With r2SCAN+rVV10, we obtain for Mo2S2SeTe [P3m1] a hole effective mass (harmonic mean over directions) of 0.989 m_e.
With GFN1-xTB (tight binding), we obtain for MoZrSe4 [P-6m2] (remark: doubtful: it relaxed to a cell whose proportions differ from the given one's by over 8%) a lowest optical phonon frequency at Γ (imaginary shown as negative) of 11.53 cm^-1.
With r²SCAN, we obtain for bcc Fe [Im-3m] a cell volume per atom of 11.8 Å³ per atom. As measured, Fe (Im-3m) has a volume of 11.64 Å³/atom (10 K, diffraction).
With GW (G₀W₀@PBE), we obtain for LiBr [P63/mmc] a theoretical lowest direct band-gap energy E_dir of 6.994 eV. Experiment gives LiBr (NaCl structure, Fm-3m) a band gap of 7.6 eV.